Simulation summary

r2SCAN+U run on VO (P-3m1) finished: magnetic moment = 0.00 μB/atom
PBE run on Mn2Os (Fd-3m) finished: incompressibility = 317 GPa
HSE06 run on NaAuS2 (Amm2), non-spin-polarized finished: volume = 23.5 Å^3/atom
PBE run on Rb4Th3O8 (R-3m) finished: ΔHf = -2.64 eV/atom
r²SCAN run on CaBe2Si2 (I4/mmm) finished: shear modulus = 33 GPa, elastic modulus (E) = 88 GPa
r²SCAN run on 1T-VBr2 finished: maximum atomic magnetic moment μ_max = 2.54 μB, μ_0M_s = 0.00 T, energy of the lowest non-ferromagnetic order relative to the ferromagnetic state = -27 meV per magnetic atom
r²SCAN run on PaTiN3 (Pnma) finished: magnetic moment = 0.00 μB/atom
PBE run on CsSmCdSe3 (Cmcm) finished: volume = 33.8 Å^3/atom [measured: volume 31.66 Å³/atom (153 K, diffraction)]
r2SCAN+U run on FeAl2F9 (P-3m1) finished: maximum atomic magnetic moment μ_max = 4.13 μB, μ_0M_s = 0.00 T, energy of the lowest non-ferromagnetic order relative to the ferromagnetic state = -2 meV per magnetic atom
r2SCAN+D4 run on N2S3Br2 (P21) finished: density ρ = 2.86 g/cm^3, energy above the lowest-energy combination of other phases = 346 meV/atom
r²SCAN run on LuCo4B (P6/mmm) finished: maximum atomic magnetic moment μ_max = 1.96 μB, μ_0M_s = 0.78 T, modulus of the electron spin polarization P(EF) = 53 %, energy of the lowest non-ferromagnetic order relative to the ferromagnetic state = 3 meV per magnetic atom [measured: saturation moment per atom 0.357 μB]
GLLB-SC run on ZrSiP2N6 (C2/c) finished: calculated GLLB-SC band gap = 4.73 eV
PBE run on MnRu4Si3 (P4/mmm) finished: energy above the lowest-energy combination of other phases = 12 meV/atom
r2SCAN+rVV10 run on TlPb2Br5 (I4/mcm) finished: volume = 30.7 Å^3/atom
r²SCAN run on CaFe2Se4 (Cccm) finished: volume = 24.3 Å^3/atom
PBEsol, harmonic run on Er3OsSi2 (P63/mcm) finished: softest optical mode frequency at q = 0 in GGA-PBEsol (negative if unstable) = 77 cm-1, highest zone-centre vibrational frequency in PBEsol neglecting LO–TO splitting = 343 cm-1, PBEsol-calculated frequency of the lowest-lying cell-doubling phonon (negative for an unstable mode) = 45 cm-1, largest imaginary phonon frequency from PBEsol (shown as negative, 0 if none) = 0 cm-1, upper edge of the PBEsol phonon spectrum = 343 cm-1, average phonon wavenumber in GGA-PBEsol = 160 cm-1
HSE06 run on BaCuBS3 (C2/m) finished: Heyd–Scuseria–Ernzerhof (HSE06) energy gap Eg = 2.36 eV
r2SCAN+rVV10 run on UAsTe (I4/mmm) finished: density ρ = 9.50 g/cm^3, energy above the lowest-energy combination of other phases = -53 meV/atom, cohesion energy = 4.85 eV/atom, total density of states (TDOS) at EF = 0.73 per eV per atom [measured: density 9.836 g/cm³ (UGeTe type, X-ray diffraction)]
r²SCAN run on Gd2VO4(AsO4) (I-4m2) finished: volume = 13.7 Å^3/atom
r²SCAN run on KZr3Sb5 (P6/mmm) finished: ΔHf = -0.47 eV/atom
r2SCAN+rVV10 run on Rb2LuInBr6 (Pc) finished: density ρ = 4.35 g/cm^3, energy above the lowest-energy combination of other phases = 24 meV/atom, cohesion energy = 3.56 eV/atom
r²SCAN run on Lu2Mo3O12 (I41/a) finished: density ρ = 6.29 g/cm^3, cohesion energy = 6.18 eV/atom
r²SCAN run on Cu5Co3O8 (R-3m) finished: ΔHf = -0.99 eV/atom
r²SCAN run on Li2CoGe (F-43m) finished: volume = 12.9 Å^3/atom